Computed values

PW91 predicts that L10 iron platinum has a density of states N(E) averaged over approximately EF ± 0.2 eV of 0.613 states/eV per atom, a ⟨vF⟩ of 5.302 10⁵ m/s, a spin polarisation in the vicinity of the Fermi level of -29.03 % and a maximum local spin moment of 2.845 μB. When it is measured, the ordered moment is 2.8 μB (for Fe, by neutron diffraction, on a bulk sample).
DFT (PBEsol) predicts that B2 NiMn (Pm-3m, No. 221) (+3% shear strain between [001] and [110]) has a density of states N(E) averaged over approximately EF ± 0.2 eV of 0.766 states/eV per atom, a spin polarisation in the vicinity of the Fermi level of -65.44 %, a maximum local spin moment of 3.324 μB, a strain energy per atom of 3.902 meV/atom and a stress in shear of 3.558 GPa.
optB88-vdW gives SrCu2O3 (Cmmm, No. 65) (at 1.5 GPa) a density of states N(E) averaged over approximately EF ± 0.2 eV of 0.314 states/eV per atom.
RPBE gives ordered Ta0.5Nb0.5C (P-6m2, No. 187) (-1.5% biaxial strain in the (0001) plane) a density of states N(E) averaged over approximately EF ± 0.2 eV of 0.812 states/eV per atom.
PBE+D3(BJ) predicts that NbMoS3Se (P3m1) has a density of states N(E) averaged over approximately EF ± 0.2 eV of 0.454 states/eV per atom.
r2SCAN meta-GGA gives TaOS (Cmmm, No. 65) (at 8 GPa) a density of states N(E) averaged over approximately EF ± 0.2 eV of 0.427 states/eV per atom.
DFT (PBEsol) predicts that Ta2NbN3 (P-6, No. 174) (+1% biaxial strain in the (10-10) plane, other dimensions held) (remark: doubtful) has a density of states N(E) averaged over approximately EF ± 0.2 eV of 0.110 states/eV per atom.
r2SCAN meta-GGA gives TaWRh3Cu (R3m, No. 160) a density of states N(E) averaged over approximately EF ± 0.2 eV of 1.012 states/eV per atom.
DFT-LDA predicts that Sc2SeTe2 (R-3m) has a density of states N(E) averaged over approximately EF ± 0.2 eV of 0.132 states/eV per atom, a modulus of rigidity (Hill average) of 27.75 GPa, an isotropic Young's modulus in the Voigt–Reuss–Hill (VRH) scheme of 67.79 GPa, a C11 of 91.69 GPa, a C12 of 20.25 GPa and a C13 of 19.77 GPa.
DFT (PBE) gives Ga2NP (R3m) a density of states N(E) averaged over approximately EF ± 0.2 eV of 0.075 states/eV per atom.
r2SCAN meta-GGA gives silver antimony selenide (P4/mmm, No. 123) a density of states N(E) averaged over approximately EF ± 0.2 eV of 0.269 states/eV per atom and a ⟨vF⟩ of 4.011 10⁵ m/s.
DFT (PBE) predicts that LaMnFeGe2 (I-4m2, No. 119) (+4.5% uniaxial strain along [110]) (remark: doubtful) has a density of states N(E) averaged over approximately EF ± 0.2 eV of 0.918 states/eV per atom, a spin polarisation in the vicinity of the Fermi level of 21.84 %, a maximum local spin moment of 2.959 μB, a strain energy per atom of 10.80 meV/atom and a stress along the uniaxial loading direction (positive for tension) of 3.651 GPa.
DFT (PBEsol) predicts that NaAlSi (P4/nmm, No. 129) (+1.5% uniaxial strain along [001]) has a density of states N(E) averaged over approximately EF ± 0.2 eV of 0.146 states/eV per atom.
PW91 predicts that TmMg (Pm-3m, No. 221) (remark: doubtful: the average over energy may be far from the value at the Fermi level itself, and can even change the other way) has a density of states N(E) averaged over approximately EF ± 0.2 eV of 4.109 states/eV per atom, a ⟨vF⟩ of 0.947 10⁵ m/s and a spin polarisation in the vicinity of the Fermi level of -79.86 %.
r2SCAN meta-GGA predicts that Ag2Cu3InSn2 (Pm, No. 6) (+2% biaxial strain in the (100) plane) has a density of states N(E) averaged over approximately EF ± 0.2 eV of 0.314 states/eV per atom, a strain energy per atom of 4.263 meV/atom and an average in-plane stress (tensile positive) of 1.846 GPa.
DFT-LDA predicts that IrPt2NiAl4 (Pmm2, No. 25) has a density of states N(E) averaged over approximately EF ± 0.2 eV of 0.354 states/eV per atom.
DFT (PBEsol) predicts that cubic SRO (Pm-3m, No. 221) (at 5 GPa) has a density of states N(E) averaged over approximately EF ± 0.2 eV of 0.605 states/eV per atom, a spin polarisation in the vicinity of the Fermi level of 9.20 % and a maximum local spin moment of 0.888 μB. Measurements on SrRuO3 (perovskite, Pnma) at ambient pressure find an ordered moment of 1.4 μB (for Ru, neutron diffraction).
DFT (PBE) gives ordered Hf0.25Zr0.5Ti0.25Si (Pmm2, No. 25) (at 4 GPa) a density of states N(E) averaged over approximately EF ± 0.2 eV of 0.396 states/eV per atom.
DFT (PBE) predicts that molybdenum monoarsenide (P6_3/mmc, No. 194) (on the lattice of MoP) has a density of states N(E) averaged over approximately EF ± 0.2 eV of 0.406 states/eV per atom.
DFT (PBEsol) gives a sheet of TaSnS3Se (+2% biaxial strain in its plane) a density of states N(E) averaged over approximately EF ± 0.2 eV of 0.369 states/eV per atom, a strain energy per atom of 6.394 meV/atom and a mean in-plane stress (σxx + σyy)/2 (negative in compression) of 1.334 N/m.
DFT (PBE) gives Mn3Co3Pt2 (P4mm) (-1% biaxial strain in the (001) plane) (remark: not the ground state; doubtful) a density of states N(E) averaged over approximately EF ± 0.2 eV of 0.868 states/eV per atom and a strain energy per atom of 1.736 meV/atom.
DFT (PBEsol) gives TiMoNi4 (F-43m, No. 216) (remark: doubtful) a density of states N(E) averaged over approximately EF ± 0.2 eV of 1.512 states/eV per atom.
rSCAN predicts that Ni4InBi (P-6m2, No. 187) (at 8 GPa) has a density of states N(E) averaged over approximately EF ± 0.2 eV of 0.593 states/eV per atom.
rev-vdW-DF2 gives NbW2GeSi5 (Cm, No. 8) a density of states N(E) averaged over approximately EF ± 0.2 eV of 0.263 states/eV per atom.
DFT (PBEsol) predicts that titanium phosphide (P6_3/mmc, No. 194) has a density of states N(E) averaged over approximately EF ± 0.2 eV of 0.375 states/eV per atom.
TPSS predicts that tetragonal zirconium trialuminide (at 8 GPa) has a density of states N(E) averaged over approximately EF ± 0.2 eV of 0.256 states/eV per atom.
r2SCAN+rVV10 gives RuNbO4 (Cmmm) a density of states N(E) averaged over approximately EF ± 0.2 eV of 0.363 states/eV per atom, a spin polarisation in the vicinity of the Fermi level of -68.36 % and a maximum local spin moment of 0.991 μB.
DFT (PBE) gives TaVC2 (P4/mmm, No. 123) a density of states N(E) averaged over approximately EF ± 0.2 eV of 0.495 states/eV per atom and a ⟨vF⟩ of 5.261 10⁵ m/s.
revPBE gives RuCoAl2 (I4/mmm, No. 139) (+2% uniaxial strain along [100]) (remark: doubtful) a density of states N(E) averaged over approximately EF ± 0.2 eV of 0.507 states/eV per atom.
rev-vdW-DF2 predicts that ZrNbMo2N4 (P2/m, No. 10) (+0.75% biaxial strain in the (001) plane) has a density of states N(E) averaged over approximately EF ± 0.2 eV of 0.328 states/eV per atom.
DFT-LDA predicts that CrPAs (C2/m) (+4.5% shear strain between [010] and [001]) has a density of states N(E) averaged over approximately EF ± 0.2 eV of 0.265 states/eV per atom.
DFT (PBEsol) gives AgInCuSn (Pmn2_1, No. 31) (+3.6% shear strain between [100] and [010]) a density of states N(E) averaged over approximately EF ± 0.2 eV of 0.359 states/eV per atom, a strain energy per atom of 2.499 meV/atom and a stress in shear of 1.010 GPa.